Calculated properties

[r2SCAN] FeAl in Pm-3m (remark: without LO-TO splitting): highest phonon wavenumber at q = 0 (without LO–TO splitting) = 367 cm⁻¹
[PET-OMat-S (machine-learned potential)] In6As5Sb in No. 156 (remark: without LO-TO splitting): highest phonon wavenumber at q = 0 (without LO–TO splitting) = 207 cm⁻¹
[PBEsol] rock salt indium nitride in No. 225 (remark: without LO-TO splitting): highest phonon wavenumber at q = 0 (without LO–TO splitting) = 274 cm⁻¹ [expt.: InN (F-43m): highest zone-centre phonon 457 cm⁻¹ (film, Raman scattering)]
[PBE] GaLiAsCl in No. 24, +2% biaxial strain in (010), no Poisson relaxation (remark: without LO-TO splitting): highest phonon wavenumber at q = 0 (without LO–TO splitting) = 310 cm⁻¹
[rigid-ion Morse (force field)] ZnLi6O4 in No. 137, +1% biaxial strain parallel to (001) (remark: without LO-TO splitting): highest phonon wavenumber at q = 0 (without LO–TO splitting) = 724 cm⁻¹
[MEAM (force field)] Ni12FeMn3 in No. 123 (remark: without LO-TO splitting): highest phonon wavenumber at q = 0 (without LO–TO splitting) = 316 cm⁻¹
[PBE] Al3PAs2 in No. 156 (remark: without LO-TO splitting): highest phonon wavenumber at q = 0 (without LO–TO splitting) = 418 cm⁻¹
[PBE] InGaPAs in Pmm2, +1% biaxial strain in the (100) plane (remark: without LO-TO splitting): highest phonon wavenumber at q = 0 (without LO–TO splitting) = 301 cm⁻¹
[SevenNet-0 (machine-learned potential)] Al3Ga3In2N8 in No. 8 (remark: without LO-TO splitting): highest phonon wavenumber at q = 0 (without LO–TO splitting) = 713 cm⁻¹
[LDA] ZrSe2 (zirconium diselenide) in No. 164 (remark: without LO-TO splitting): highest phonon wavenumber at q = 0 (without LO–TO splitting) = 250 cm⁻¹
[PBEsol] w-boron arsenide (remark: without LO-TO splitting): highest phonon wavenumber at q = 0 (without LO–TO splitting) = 702 cm⁻¹ [expt.: BAs (zinc blende, F-43m): highest zone-centre phonon 697.7 cm⁻¹ (single crystal, Raman spectroscopy)]
[MACE-MPA-0 (machine-learned potential)] Fe2PtNi2 in R-3m (remark: without LO-TO splitting): highest phonon wavenumber at q = 0 (without LO–TO splitting) = 268 cm⁻¹